Within r²SCAN+rVV10, an isolated sheet of SnGeBi$_4$Te$_8$ [C2/m] (layer count 1) is found to have a theoretical lowest direct band-gap energy E$_{dir}$ of 1.127 eV.
$\mathrm{In_{Ti}}$ in cubic perovskite SrTiO$_3$ (with 25% indium) was studied in PBEsol (remark: doubtful), where its total magnetic moment per cell equals 0.139 μ_B and its largest atomic spin magnetic moment equals 0.013 μ_B.
The (1 0 0) surface plane of TaSiAs [P4/nmm] (7.0-Å-thick slab) was studied in LDA, where its E$_{vac}$ − E$_F$ equals 4.78 eV.
The (11-20) surface of TaSiC2 [P63mc] (6.4 Å film) was studied in PBEsol, where its E$_{surf}$ equals 2.05 J/m².
epsilon-Ti$_2$N was studied in PBEsol, where its atomic volume equals 12.1 Å³/atom. In the lab, it shows a volume of 12.37 Å³/atom (diffraction).
BN [P-6m2] was studied in r²SCAN+rVV10, where its atomic volume equals 8.8 Å³/atom. In the lab, BN (F-43m) shows a volume of 5.91 Å³/atom (diffraction).
Within r2SCAN, $\mathrm{Mn_{Mo}}$ in MoCu$_2$Rh [P$\bar{6}$m2] (with 25% manganese) is found to have a near-Fermi-level density of states (DOS, window half-width ≈ 0.4 eV) of 0.810 states/eV per atom.
A (001) surface slab of W (thickness ~14 Å, Ta replacing the outermost W atoms) was studied in r2SCAN, where its E$_{vac}$ − E$_F$ equals 4.15 eV.
Within LDA, the (1 0 0) surface plane of Cu$_3$Al [Pmmn] (8.5-Å-thick slab) is found to have an E$_{vac}$ − E$_F$ of 4.91 eV.
Within LDA, $\mathrm{B_{C}}$ in ordered Si$_{1.5}$Ge$_{0.5}$C [I$\bar{4}$m2] (on 1 of 10 sublattice sites) (remark: doubtful: it includes the strain energy of another functional's geometry) is found to have a substitution energy E$_{sub}$ of -0.52 eV.
W$_3$CrMo$_2$N$_6$ [R3] was studied in optB86b-vdW (remark: doubtful: it includes the strain energy of another functional's geometry), where its mixing enthalpy with respect to R3 WMoN$_2$ and R3 WCrN$_2$ equals 5.930 meV atom⁻¹.
Ti$_2$TaPd$_3$Si$_3$ [Amm2] was studied in SevenNet-0 (machine-learned potential), where its atomic volume equals 15.1 Å³/atom.
Within HSE06, the (1 0 0) surface plane of LiSbTe$_2$ [P$\bar{4}$2$_1$m] (7.3-Å-thick slab) is found to have a theoretical lowest direct band-gap energy E$_{dir}$ of 1.455 eV.
ordered Si$_{0.5}$Ge$_{0.5}$ [Pmma] was studied in r2SCAN, where its atomic volume equals 21.4 Å³/atom.
CoRh$_2$O$_4$ [Fd$\bar{3}$m] was studied in PBEsol, where its magnetization M equals 0.43 Bohr magnetons per atom.
CdZn$_3$S$_3$Se [R3m] was studied in PBEsol, where its theoretical largest energy gap near the Fermi level equals 1.428 eV and its theoretical E$_{LUMO}$ − E$_{HOMO}$ equals 1.428 eV.
Within LAK, Zn substituting for Pd in IrPdGe [P4/nmm] (1 in 8) is found to have a near-Fermi-level density of states (DOS, window half-width ≈ 0.4 eV) of 0.436 states/eV per atom.
The (110) surface of SiO2 [I-4] (18.8 Å film) was studied in optB88-vdW, where its electron affinity (EA) equals 4.41 eV. Measurements on SiO2 (amorphous) find an electron affinity of 0.9 eV (300 K, approximate).
Within WC, the (10$\bar{1}$1) surface plane of Hf$_2$P$_2$S [P$\bar{3}$m1] (6.2-Å-thick slab) is found to have an electron affinity (EA) of 3.29 eV.
A neutral B interstitial in simple cubic Ge [Pm-3m] (32-atom cell) was studied in GFN1-xTB (tight binding), where its near-Fermi-level density of states (DOS, window half-width ≈ 0.4 eV) equals 0.441 states/eV per atom.
Ga substituting for Si (site 1 of 3) in PbSiC2 [P3m1] (11.1% Ga) was studied in PW91, where its theoretical E$_{LUMO}$ − E$_{HOMO}$ equals 0.000 eV.
An isolated sheet of GeSSe [P3m1] (2-layer slab) was studied in LDA (remark: doubtful), where its E$_{vac}$ − E$_F$ equals 6.26 eV.
Within PBEsol, SiGeO4 [Pnc2] is found to have an E$_f$ of -2.24 eV per atom.
Within PBEsol, CsRbCd$_2$Br$_6$ [Fm$\bar{3}$m] is found to have a mass density of 4.676 g/cc, an average distance from each atom to its closest neighbor of 2.963 Å, a lattice parameter along the a axis of 10.94 Å, an average distance between Cs and its 12 nearest neighbours of 3.869 Å and an average distance between Rb and its 12 nearest neighbours of 3.869 Å.